Simulation summary

Crystal; Symmetry; System; Method; Remark; Result; lab value
ordered Ga0.5Al0.5P; P3m1; -; GFN1-xTB (tight binding); -; "elastic tensor component C44 29.25 GPa; VRH Poisson's ratio 0.274; Vickers hardness (empirical model) 5.513 GPa; v_L (polycrystal) 6.244 km/s; polycrystalline shear wave velocity 3.487 km/s; Debye temperature from elastic constants 412.9 K"; -
6H-SiC; P63mc; -; PBE; -; calculated energy gap 2.02 eV; band gap = 3.0 eV (6H, 300 K)
Zn2Sn3O8; P63mc; -3% biaxial strain in the (0001) plane, other dimensions held; PBEsol; -; calculated energy gap 1.66 eV; -
ZrTaSi2; P4/mmm; -; PBEsol; -; bulk modulus B 144 GPa; -
W2MoSi6; C2/m; -0.5% (010) biaxial strain; r2SCAN; -; "largest Si–ligand distance in the first coordination shell 2.625 Å; (010) out-of-plane strain 0.243 %"; -
ZnO; F-43m; +1% (111) biaxial strain; PBEsol+D3(BJ); -; "E_strain 1.678 meV per atom; average in-plane stress (tensile positive) 2.494 GPa"; -
ordered Sn0.5Si0.5O2; I-4; -; r2SCAN; doubtful; hole effective mass (harmonic mean over directions) 4.828 m_e; -
YBiSbO4Br; I4/mmm; +1.5% (001) biaxial strain, out-of-plane dimension fixed; r2SCAN+SOC; -; calculated energy gap 1.05 eV; -
ordered Mg0.5Cd0.5Te; R3m; -; PBEsol; -; mean atomic volume 33.8 Å³/atom; -
ordered BaZr0.5Ti0.5O3; Fm-3m; at a pressure of 7.5 GPa; PBE; doubtful; hole effective mass (harmonic mean over directions) 1.213 m_e; -
Fe3NiP4; Cm; -; MACE-MPA-0 (machine-learned potential); -; E_form -0.32 eV/atom; -
Be2C; Fm-3m; -; GW (G0W0@LDA); -; calculated minimum vertical band gap 5.418 eV; -
chalcopyrite CuTlSe2; -; -; WC; -; calculated energy gap 0.00 eV; -
rhombohedral BiFeO3; R3c; under uniaxial strain of -1% in the [1-100] direction; CHGNet 0.3.0 (machine-learned potential); -; "E_strain 0.426 meV per atom; uniaxial stress σ (positive in tension) -1.139 GPa"; -
In4Ga2P3As3; Cm; -1.5% (001) biaxial strain; PBEsol; -; "largest In–ligand distance in the first coordination shell 2.608 Å; (001) out-of-plane strain 1.047 %"; -
SnSSe; P63mc; -; PBEsol; -; density of electronic states g(E) within roughly 0.2 eV on either side of the Fermi level 0.389 states/eV per atom; -
ordered PbZr0.6Ti0.4O3; R3m; -; rSCAN; -; calculated minimum vertical band gap 3.042 eV; -
Fe2AlB2; Cmmm; -; PBE; -; mean atomic volume 9.2 Å³/atom; volume = 9.28 Å³/atom (diffraction)
NiSi; Pm-3m; on the lattice of NiAl; PBE; -; bulk modulus B 131 GPa; unstrained NiSi (Pnma): bulk modulus = 165 GPa (powder, 300 K, synchrotron X-ray diffraction in a diamond anvil cell)
B20 MnSi; P2_13; under uniaxial strain of +3% in the [110] direction; PBE; -; "volumetric mass density 5.840 g/cm3; nearest-neighbor distance averaged over all atoms 2.299 Å; d_min(Si–first shell) 2.279 Å; largest Si–ligand distance in the first coordination shell 2.883 Å; mean transverse normal strain -0.639 %"; unstrained MnSi (cubic, P213): density = 5.85 g/cm³ (theoretical density)
Al3PAsSb; P3m1; -; PBEsol; -; "lattice constant a 4.072 Å; lattice parameter c 10.02 Å; volumetric mass density 3.563 g/cm3; nearest-neighbor distance averaged over all atoms 2.448 Å"; -
GaN; F-43m; on the lattice of FeN; PBEsol; -; calculated minimum vertical band gap 3.076 eV; unstrained GaN (2H, P63mc): band gap = 3.44 eV (direct)
wurtzite MgTe; -; -; rSCAN; -; mean atomic volume 33.8 Å³/atom; volume = 32.42 Å³/atom (diffraction)
niccolite (NiAs); -; -3% (0001) biaxial strain; MACE-MPA-0 (machine-learned potential); without LO-TO splitting; highest optical phonon frequency at Γ 252 cm^-1; -
B2 AuZn; Pm-3m; -; r2SCAN; -; mean atomic volume 15.8 Å³/atom; volume = 15.48 Å³/atom (diffraction)
CsTlCl2; P-3m1; on the lattice of CsTlBr2; PBEsol; -; calculated minimum vertical band gap 3.490 eV; -
La4LuSc3O12; P-1; [010], [100] shear strain component = +1.5%; mBJ; -; electron effective mass 1.45 m_e; -
Cd4SSeTe2; P3m1; +1% uniaxial strain along [0001]; PBEsol; -; "E_strain 0.466 meV per atom; uniaxial stress σ (positive in tension) 0.543 GPa"; -
InPO3; R3m; under uniaxial strain of -1.5% in the [11-20] direction; MS2; -; calculated minimum vertical band gap 1.588 eV; -
ordered In0.25Ga0.25Al0.5P; Pm; under uniaxial strain of -0.75% in the [010] direction; r2SCAN; -; "lattice constant a 6.470 Å; unit-cell edge length b 3.895 Å; lattice parameter c 13.67 Å; volumetric mass density 3.495 g/cm3; nearest-neighbor distance averaged over all atoms 2.381 Å; d_min(P–first shell) 2.351 Å"; -
B2 NiMn; Pm-3m; -2% (001) biaxial strain; MEAM (force field); -; lowest optical phonon frequency at Γ (imaginary shown as negative) 255.2 cm^-1; -
ordered Sn0.5Ge0.5Se0.25Te0.75; Cm; [001] axis strained by +1.6%, remaining dimensions unchanged; r2SCAN; -; electron effective mass 0.18 m_e; -